DFT results

- Fe2Co2Sn (R-3m, #166): PET-OMat-S (machine-learned potential) compression modulus 152 GPa
- indium oxybromide (Pmmn, #59): r2SCAN+D3(BJ) average volume per atom 21.4 Å^3/atom
- SmBi2O4Cl (P4/mmm): PBEsol magnetic moment per atom 0.62 μB/atom
- BeAs2 (C2/c): PET-OMAD-S (machine-learned potential) average volume per atom 18.7 Å^3/atom
- LaCdSbS (R-3m, #166): PBEsol calculated electronic band gap 0.43 eV
- silica (P6_222, #180), +0.8% uniaxial deformation along [0001]: HSE06@PBE calculated electronic band gap 7.51 eV [experiment: unstrained SiO2 (quartz, P3121): band gap 9.0 eV (approximate)]
- Sc2TaNbO8 (P2): SevenNet-l3i5 (machine-learned potential) average volume per atom 12.0 Å^3/atom
- Sr2GaTe4 (P21/m): PET-OMAD-S (machine-learned potential) isotropic shear modulus μ (Hill approximation) 14.14 GPa, Hill Young's modulus EH 36.31 GPa, ν_VRH 0.284, polycrystalline longitudinal elastic wave velocity vl 2.904 km/s, vt (polycrystal) 1.595 km/s, elastic-constant Debye temperature TD 166.3 K
- WMo2O6 (C222): HSE06 calculated electronic band gap 0.00 eV
- Na4Y2ScInS8 (C2/m), +1% biaxial strain in the (100) plane: r2SCAN photon energy at which the absorption coefficient reaches 10 μm⁻¹ 3.023 eV, reflectance at 589 nm 19.12 %, real part of the complex refractive index at 589 nm 2.552, Im(ñ) at 589 nm 0.064, real part of the complex refractive index at 193 nm 2.340, Im(ñ) at 193 nm 1.623
- Y8C2BiSb3 (Amm2, #38): PBEsol formation energy -0.84 eV/atom
- Fe3Co3Ni4 (P3m1): HSE12s magnetic moment per atom 1.96 μB/atom [experiment: Fe3Co3Ni4 (alloy, Fm-3m): saturation moment per atom 1.459 μB (saturation magnetisation from 60-300 K extrapolated to 0 K)]
- Ru7Co (Fm-3m, #225): PBEsol lattice parameter a 7.466 angstrom, density ρ 12.23 g/cc, mean NN distance 2.640 angstrom
- Ir2Si3 (P-4c2, #116): r2SCAN density of states within about 0.4 eV of the Fermi energy 0.454 states/eV per atom
- Ni2Cu3Au3 (P2/m, #10): vdW-DF-cx density of states within about 0.2 eV of the Fermi energy 0.618 states/eV per atom, spin polarisation of the electronic states near the Fermi level -22.08 %, largest local spin magnetic moment μ_spin 0.226 μB
- BeCu2GeTe4 (I-4, #82): PBEsol average volume per atom 25.1 Å^3/atom
- ZrTiSi3 (Cmmm, #65): r2SCAN density of states within about 0.2 eV of the Fermi energy 0.452 states/eV per atom
- CrRhAs (P-62m, #189), ↑↑↓: HSE06 calculated electronic band gap 0.00 eV [experiment: CrRhAs (P-62m): band gap 0 eV (a metal, no gap)]
- Sc5AgAu4 (P4/mmm, #123): PET-OMat-S (machine-learned potential) isotropic shear modulus μ (Hill approximation) 24.78 GPa, Hill Young's modulus EH 68.39 GPa, elastic stiffness c11 109.3 GPa, elastic stiffness c12 88.35 GPa, elastic stiffness c13 87.74 GPa, elastic stiffness c33 108.7 GPa
- Au5Cu4Bi (P3m1, #156): vdW-DF-C09 density of states within about 0.2 eV of the Fermi energy 0.330 states/eV per atom
- C6H2Br2N2O (P2_12_12_1, #19), at p = 1 GPa: rVV10 (remark: doubtful: two programs disagree under rVV10) hole effective mass (harmonic mean over directions) 6.843 m0
- stannite Cu2CdSiTe4 (I-42m), -1.5% biaxial strain in the (100) plane: HSE06 lattice parameter c 11.72 angstrom, density ρ 5.791 g/cc, mean NN distance 2.582 angstrom, shortest Cu–neighbor distance in the first coordination shell 2.582 angstrom, first-shell Cu bond distance (max.) 2.584 angstrom [experiment: unstrained Cu2CdSiTe4 (tetragonal, I-42m): c = 11.802 Å, density 5.8811 g/cm³ (calculated from X-ray cell)]
- Mg3Zn3SeTe5 (P3m1, #156): LDA calculated electronic band gap 1.01 eV
- SrCd2As2 (P-3m1, #164), -0.8% uniaxial deformation along [0001]: LDA ΔE vs. the undeformed cell 0.397 meV/atom, uniaxial stress (tension positive) -0.644 GPa
- La2MoO6 (Ccce): PBEsol (remark: doubtful) hole effective mass (harmonic mean over directions) 1.907 m0
- Pd3Pb4 (C2/m, #12): SCAN (remark: doubtful: it includes the strain energy of another functional's geometry) formation energy -0.26 eV/atom
- Zr6CuP2 (P-62m, #189): HSE06 lowest optical-branch frequency at the BZ center (negative for an imaginary mode) 122.9 cm⁻¹
- SrSnSe2 (Cm, #8): TASK hole effective mass (harmonic mean over directions) 0.163 m0
- MnAl (Imma), spins ferromagnetic: HSE06 magnetic moment per atom 1.62 μB/atom
- In4N2PSb (Amm2, #38): WC formation energy 0.10 eV/atom
- Ba2CuAg3O4 (C2/m, #12), under biaxial strain of +2.4% in the (001) plane: PBEsol average volume per atom 17.9 Å^3/atom
- BeZn3Se4 (P-43m, #215), -3% uniaxial deformation along [001]: LDA hole effective mass (harmonic mean over directions) 0.301 m0